Relaxed structures from a DFT study of interstitial Na in GeAsSe (Pnna)

They can include metastable forms and reference structures, such as a clean host or a free molecule. Learned potentials proposed many of the starting structures, and made any amorphous part.

A periodic cell (As16Ge16NaSe16, charge +1), relaxed in r2SCAN+rVV10:
49
Lattice="10.1717 0 0 0 10.1885 0 0 0 11.9088" pbc="T T T"
Na 4.078 0.159 0.562
Se 0.345 8.623 1.328
Se 7.293 1.46 1.36
Se 2.018 1.734 1.481
Se 5.665 8.343 1.514
As 4.705 4.174 1.636
As 9.782 4.18 1.611
As 2.958 5.894 1.597
As 8.045 5.904 1.615
Ge 6.423 10.115 2.938
Ge 1.22 10.169 2.88
Ge 8.666 2.507 3.019
Ge 9.139 7.617 3.005
Ge 3.574 2.58 3.123
Ge 4.034 7.52 3.091
Ge 1.265 5.063 3.219
Ge 6.363 5.065 3.239
As 2.911 9.248 4.432
As 4.659 0.814 4.452
As 9.749 0.861 4.49
As 8.062 9.237 4.528
Se 7.255 3.436 4.688
Se 0.389 6.697 4.675
Se 2.175 3.541 4.776
Se 5.424 6.597 4.774
Se 4.832 3.644 7.139
Se 2.872 6.725 7.185
Se 9.776 3.568 7.274
Se 8.059 6.779 7.281
As 2.08 0.935 7.399
As 5.586 9.406 7.397
As 7.33 0.975 7.483
As 0.362 9.338 7.497
Ge 3.834 5.153 8.657
Ge 6.218 2.7 8.819
Ge 8.92 5.174 8.78
Ge 3.83 0.084 8.888
Ge 1.055 2.606 8.903
Ge 1.492 7.665 8.874
Ge 6.591 7.729 8.901
Ge 8.918 0.065 9.146
Se 4.57 1.832 10.33
As 2.186 4.285 10.303
As 5.458 6.047 10.289
As 7.212 4.329 10.366
As 0.444 6.022 10.357
Se 3.057 8.625 10.422
Se 9.866 1.647 10.615
Se 7.925 8.705 10.617

A periodic cell (As16Ge16NaSe16, charge -1), relaxed in r2SCAN+rVV10:
49
Lattice="10.1717 0 0 0 10.1885 0 0 0 11.9088" pbc="T T T"
Na 3.774 0.02 0.572
Se 7.035 1.526 1.311
As 9.708 4.29 1.367
Se 0.332 8.725 1.425
As 7.976 5.995 1.5
Se 5.596 8.397 1.542
Se 1.899 1.718 1.638
As 4.691 4.116 1.641
As 3.003 5.902 1.587
Ge 8.816 2.385 2.856
Ge 1.179 5.056 3.047
Ge 9.067 7.625 2.978
Ge 6.367 10.181 2.953
Ge 4.038 7.498 3.136
Ge 1.139 10.169 3.139
Ge 3.533 2.582 3.181
Ge 6.42 5.02 3.175
As 4.643 0.842 4.525
As 2.946 9.212 4.526
As 7.962 9.181 4.53
Se 7.406 3.439 4.581
Se 0.323 6.633 4.595
Se 2.088 3.623 4.738
As 9.662 0.746 4.813
Se 5.432 6.494 4.757
Se 4.779 3.652 7.239
As 0.434 9.455 7.191
Se 2.684 6.635 7.301
As 2.176 0.991 7.397
As 7.29 1.011 7.443
Se 9.801 3.565 7.423
Se 8.139 6.641 7.362
As 5.612 9.364 7.365
Ge 3.759 5.161 8.763
Ge 8.991 0.039 8.94
Ge 6.188 2.672 8.87
Ge 6.64 7.699 8.869
Ge 3.862 10.187 8.885
Ge 1.124 2.561 8.979
Ge 8.976 5.125 9.012
Ge 1.268 7.716 8.997
As 5.458 6.093 10.313
Se 4.653 1.668 10.398
Se 3.186 8.498 10.395
As 2.237 4.171 10.457
As 7.134 4.292 10.451
Se 8.046 8.693 10.5
Se 9.907 1.49 10.581
As 0.495 5.889 10.638
